First-principles data

When rutile GeO2 (space group P42/mnm) (+2.4% uniaxial strain along [110], other dimensions held) is calculated with HSE06, the calculated minimum direct band gap is 3.423 eV. When unstrained GeO2 (rutile, P42/mnm) is measured, the band gap is 4.6 eV.

When Cs2LiAuF6 (space group I4/mmm) (+2.25% shear strain between [110] and [001]) is calculated with r2SCAN (remark: doubtful: two programs disagree under PBEsol), the calculated minimum direct band gap is 2.352 eV.

When monoclinic gallium oxide ((100) biaxial strain, ε = -2.4%) is calculated with WC, the calculated minimum direct band gap is 2.292 eV. In experiments on unstrained Ga2O3 (β, C2/m), the smallest direct gap is 4.9 eV (ARPES).

We ran WC on VTaMg$_4$As$_6$ (space group #8) and found that its calculated minimum direct band gap is 0.523 eV.

When CdMg$_3$S$_4$ (space group #166) is calculated with optPBE-vdW, the calculated minimum direct band gap is 2.202 eV.

When zinc-blende AlP (space group F-43m) (+1.5% shear strain between [110] and [001]) is calculated with HSE06, the calculated minimum direct band gap is 4.082 eV. Experiment gives unstrained AlP (cubic, F-43m) a smallest direct gap of 3.6 eV (4.2 K, at Γ point).

We ran r²SCAN+D3(BJ) on Na$_2$KPO$_3$S (space group #8) (-1.5% biaxial strain parallel to (001), zero out-of-plane strain) and found that its calculated minimum direct band gap is 5.115 eV.

We ran HSE06 on Sn$_2$Ba$_3$O$_7$ (space group #65) ((001) biaxial strain, ε = -1%) and found that its calculated minimum direct band gap is 3.660 eV.

When CdMg3O4 (space group P-4m2) is calculated with HSE06, the calculated minimum direct band gap is 3.241 eV, the G$_{VRH}$ is 40.13 GPa, the Hill-averaged Young's modulus is 108.3 GPa, the elastic stiffness c11 is 196.0 GPa, the elastic stiffness c12 is 56.19 GPa and the elastic stiffness c13 is 109.0 GPa.

When Cd$_2$SiO$_4$ (cadmium orthosilicate) (space group #164) is calculated with HSE06, the calculated minimum direct band gap is 2.979 eV.

We ran HSE12s+SOC on PtRuO$_4$ (space group #65) (at 4 GPa) (remark: doubtful) and found that its calculated minimum direct band gap is 1.713 eV.

We ran MVS on CdHg2S3 (space group Imm2) and found that its calculated minimum direct band gap is 1.164 eV.

When CsN$_3$ (cesium azide) (space group #166) is calculated with PBEsol, the calculated minimum direct band gap is 4.238 eV.

We ran TPSSh on BaSr2CaSe4 (space group Cmmm) (-1.5% biaxial strain in the (010) plane) and found that its calculated minimum direct band gap is 2.663 eV.

We ran QSGW on TlPtNb (space group #216) and found that its calculated minimum direct band gap is 1.018 eV.

We ran LDA on GeTiO4 (space group Cmmm) (on the lattice of GeSiO4) and found that its calculated minimum direct band gap is 1.417 eV.

We ran PBEsol on Ga$_2$MgSeS$_2$Te (space group #1) and found that its calculated minimum direct band gap is 1.900 eV.

When Cu2Ga2SSe3 (space group C2) is calculated with AM05, the calculated minimum direct band gap is 0.367 eV. Experiment gives CuGaS0.5Se1.5 (alloy, I-42d) an optical gap of 1.67 eV (absorption).

We ran N12 on BeSe$_2$ (space group #205) and found that its calculated minimum direct band gap is 0.740 eV.

When Sn$_2$Pb$_3$S$_3$Se$_2$ (space group #160) (at 0.5 GPa) is calculated with revPBE0+SOC, the calculated minimum direct band gap is 1.186 eV.

When Zn$_2$HgCdTe$_4$ (space group #8) ([100] axis strained by +2%, remaining dimensions unchanged) is calculated with HSE06, the calculated minimum direct band gap is 1.125 eV, the strain energy per atom is 3.006 meV per atom and the uniaxial stress σ (positive in tension) is 1.485 GPa.

When Mg$_4$SSe$_3$ (space group #221) (under uniaxial strain of -1% in the [001] direction) is calculated with DD-r²SCANH, the calculated minimum direct band gap is 3.398 eV.

When ZnSnP$_2$ (zinc tin phosphide) (space group #115) ((001) biaxial strain, ε = -0.8%) is calculated with HSE06, the calculated minimum direct band gap is 1.455 eV. In experiments on unstrained ZnSnP2 (I-42d), the band gap is 1.66 eV.

When ZnMgO$_2$ (space group #187) is calculated with HLE16, the calculated minimum direct band gap is 3.964 eV. In experiments on ZnMgO2 (alloy, P63mc), the band gap is 4.5 eV (film).

We ran r2SCAN on BaMgB₂O₅ (space group C2) (-0.5% biaxial strain in the (100) plane) and found that its calculated minimum direct band gap is 5.375 eV.

When Ga$_3$P$_2$As (space group #156) is calculated with HSE06, the calculated minimum direct band gap is 2.184 eV.

We ran PBEsol on ZnLiCsO$_2$ (space group #119) and found that its calculated minimum direct band gap is 2.543 eV.

We ran r2SCAN on Sb2Ge2O7 (space group C2/m) (at 12 GPa) and found that its calculated minimum direct band gap is 1.944 eV.

When B$_2$NP (space group #115) ((110) biaxial strain, ε = -1.2%) is calculated with HSE06, the calculated minimum direct band gap is 2.156 eV.

When Zn$_5$S$_2$SeTe$_2$ (space group #119) is calculated with HLE17, the calculated minimum direct band gap is 1.839 eV.

We ran DD-RSH-CAM on MgYNO (space group Pmc21) (on the lattice of MgLaNO) and found that its calculated minimum direct band gap is 3.343 eV.

When CdAlSbSe (space group R3m) is calculated with r²SCAN+D3(BJ), the calculated minimum direct band gap is 0.890 eV.